Crystal & Symmetry & System & measured & Method & Remark & Result \\
\hline
Hf2ZrTi3N6 & C2/m & -1.6% uniaxial strain along [100] & - & r²SCAN & without LO-TO splitting & ω$_{max}$(Γ) 555 cm⁻¹ \\
ordered CdS$_{0.5}$Se$_{0.25}$Te$_{0.25}$ & R3m & uniaxially strained by +1.5% along [1-100], zero transverse strain & - & GGA-PBEsol & without LO-TO splitting & ω$_{max}$(Γ) 281 cm⁻¹ \\
Ta$_{2}$Co & I4/mcm & under biaxial strain of -3% in the (001) plane & unstrained Ta2Co (C16, I4/mcm): band gap = 0 eV (a metal, no gap) & LDA & - & calculated bandgap energy 0.00 eV \\
ICl & P21/c & - & formation enthalpy = -8.44 kcal/mol (α, 298 K) & HSE06+D3(BJ) & - & ΔH$_{f}$ -0.45 eV atom⁻¹ \\
Be$_{2}$Hg$_{2}$Zn$_{3}$Te$_{7}$ & R3m & - & - & r²SCAN & - & ΔH$_{f}$ -0.38 eV atom⁻¹ \\
scheelite SrWO4 & I41/a & +1.6% uniaxial strain along [110], other dimensions held & - & SCAN0 & - & calculated E$_{g}$^dir 7.087 eV \\
CdInAsS & R3m & lattice parameters set to CdInPS values & - & GGA-PBEsol & without LO-TO splitting & ω$_{max}$(Γ) 296 cm⁻¹ \\
FeRu$_{3}$Pt$_{4}$ & I4/mmm & - & - & r²SCAN & not the ground state; doubtful & ΔH$_{f}$ -0.03 eV atom⁻¹ \\
AlB2-type HfB$_{2}$ & - & - & volume = 9.90 Å³/atom (diffraction) & GGA-PBEsol & - & average volume per atom 9.7 Å3/atom \\
zinc-blende AlAs & F-43m & uniaxial [110] strain of -1.5% & unstrained AlAs (zincblende, F-43m): band gap = 2.13 eV (300 K) & HSE06 & - & calculated bandgap energy 1.96 eV \\
ordered In$_{2}$P$_{0.5}$As$_{0.5}$Bi & P-42m & - & - & GGA-PBEsol & - & ΔH$_{f}$ -0.01 eV atom⁻¹ \\
FeCo$_{4}$ & R-3m & - & - & GGA-PBEsol & - & average volume per atom 10.6 Å3/atom \\
orthorhombic BaSi$_{2}$ & - & under biaxial strain of +0.8% in the (010) plane & - & GGA-PBEsol & doubtful & ε$_{∞}$ (isotropic average) 13.74; static refractive index n(0) averaged over directions 3.707 \\
NaCaHgSb & F-43m & - & - & PBEsol+D3 & - & average volume per atom 25.6 Å3/atom \\
ordered Mg$_{0.5}$Zn$_{0.5}$Te & I-42d & - & - & LDA & - & average volume per atom 30.1 Å3/atom \\
BeHgGe$_{2}$P$_{4}$ & I-4 & - & - & MS0 & doubtful & conduction-band effective mass 0.30 m₀ \\
MnRh$_{2}$Al$_{3}$ & P4/mmm & +3% biaxial (110) strain at constant perpendicular cell length & - & r²SCAN+SOC & - & net magnetic moment μ 0.48 Bohr magnetons per atom \\
ordered Mg$_{0.25}$Hg$_{0.25}$Zn$_{0.5}$Se & P3m1 & lattice parameters set to MgHgZn$_{2}$S$_{4}$ values & - & ωB97X & - & calculated E$_{g}$^dir 6.208 eV \\
LuScS$_{2}$Br$_{2}$ & Pmm2 & - & - & r²SCAN+D3(BJ) & - & average volume per atom 26.5 Å3/atom \\
NaCuC$_{2}$ & P4/mmm & under biaxial strain of -2% in the (110) plane & - & GGA-PBEsol & - & lowest zone-center optical phonon frequency (negative if imaginary) 94.60 cm⁻¹ \\
Hf$_{2}$PtNiGe$_{2}$ & P-4m2 & - & - & r²SCAN & - & hole eff. mass (directional harmonic avg.) 0.399 m₀ \\
tetragonal perovskite PbTiO$_{3}$ & - & uniaxial [100] strain of -3.6% & - & r²SCAN & - & energy relative to the unstrained structure 5.722 meV atom⁻¹; uniaxial stress (tension positive) -4.122 GPa \\
Sn$_{3}$GeSi$_{2}$ & Imm2 & - & - & HSE06 & - & lowest zone-center optical phonon frequency (negative if imaginary) 52.34 cm⁻¹ \\
BeHgZn2S4 & No. 160 & - & - & MACE-MPA-0 (machine-learned potential) & - & Voigt–Reuss–Hill shear modulus 27.27 GPa; isotropic Young's modulus in the Voigt–Reuss–Hill (VRH) scheme 71.94 GPa; C11 101.6 GPa; C12 44.21 GPa; C13 42.78 GPa; C33 139.6 GPa \\
Li$_{3}$AgI$_{4}$ & I-42m & - & - & HSE06 & - & calculated bandgap energy 4.47 eV \\
Al$_{3}$P$_{2}$As & Imm2 & under biaxial strain of +1.6% in the (001) plane & - & r²SCAN+D3(BJ) & - & calculated bandgap energy 1.70 eV \\
BaSr$_{2}$Y & P4/mmm & - & - & MACE-MPA-0 (machine-learned potential) & without LO-TO splitting & ω$_{max}$(Γ) 109 cm⁻¹ \\
ordered Ga$_{0.75}$Al$_{0.25}$P$_{0.5}$As$_{0.5}$ & R3m & - & - & GGA-PBEsol & doubtful & static dielectric constant 13.2 \\
ZrSi2 & Cmcm & at 6 GPa & ZrSi2 (Cmcm) at ambient pressure: band gap = 0 eV (metallic, no gap) & HSE06 & - & calculated bandgap energy 0.00 eV \\
ordered Hg$_{0.2}$Zn$_{0.8}$Se$_{0.8}$Te$_{0.2}$ & Imm2 & - & - & GGA-PBEsol & - & bulk elastic modulus 59 GPa \\
HfSn$_{2}$S$_{6}$ & R-3 & - & - & DD-r²SCANH & - & calculated bandgap energy 1.81 eV \\
ordered LiGaSe$_{1.5}$Te$_{0.5}$ & C2 & under biaxial strain of +1% in the (010) plane & - & DD-r²SCANH+SOC & - & calculated E$_{g}$^dir 3.276 eV \\